r2SCAN predicts that an atomically thin sheet of SnSSe has a CBM depth below vacuum of 5.2 eV.

PBE predicts that GaCuOSe (P3m1) has a DOS within ~0.2 eV of EF of 0.401 states/eV per atom.

PET-OMAD-S (machine-learned potential) predicts that GeBi2SeTe3 (Imm2) has a softest optical mode frequency at q = 0 (negative if unstable) of -106.3 cm^-1.

LDA gives Sn2CuAu (P-3m1) (under uniaxial strain of +3% in the [0001] direction) (remark: doubtful) an E(ε) − E(0) of 7.485 meV/atom.

SevenNet-l3i5 (machine-learned potential) gives NaBiS2 (P4/mmm) (at 4 GPa) an atomic volume of 22 A^3/atom.

PBE gives VGaO4 (I-4m2) (remark: without LO-TO splitting) a highest Γ-point phonon frequency of 678 cm^-1.

r2SCAN predicts that CsCNS (Pnma) (under biaxial strain of +1% in the (001) plane, other dimensions fixed) has a hole effective mass mh* harmonically averaged over directions of 4.857 m₀.

PBE predicts that AlSc2N3 (P-3m1) (at 3 GPa) has an atomic volume of 10 A^3/atom.

PBEsol predicts that WO3 (Pm-3m) has a unit-cell parameter a of 3.808 Å, a mass per unit volume of 6.971 g/cm^3, a mean nearest-neighbour distance of 1.904 Å, a shortest O nearest-neighbour distance of 1.904 Å and a maximum distance from O to its first-shell neighbors of 1.904 Å. Measurements on it find a = 3.772 Å (powder). Measurements on WO3 (P21/c) find a density of 7.16 g/cm³ (specific gravity).

r2SCAN+rVV10 predicts that ordered VS0.5Se1.5 (P3m1) ((0001) plane strained biaxially by +2%) has a net spin moment of 0.3 μB per atom.

PBEsol gives an atomically thin sheet of MoZrSe4 (in-plane uniaxial ε = +1%, ⊥ shortest lattice translation) (remark: doubtful: the cell may not be fully relaxed) a unit-cell parameter a of 3.420 Å, a mean nearest-neighbour distance of 2.570 Å, a height difference Δz between the highest and lowest atoms of 3.458 Å, a shortest Zr nearest-neighbour distance of 2.637 Å, a maximum distance from Zr to its first-shell neighbors of 2.727 Å and a transverse in-plane strain ε_trans of -0.219 %.

PBEsol predicts that cubic SnSrO3 (Pm-3m) has a static dielectric constant of 81. As measured, SnSrO3 (Pnma) has a static permittivity of 12 (ceramic).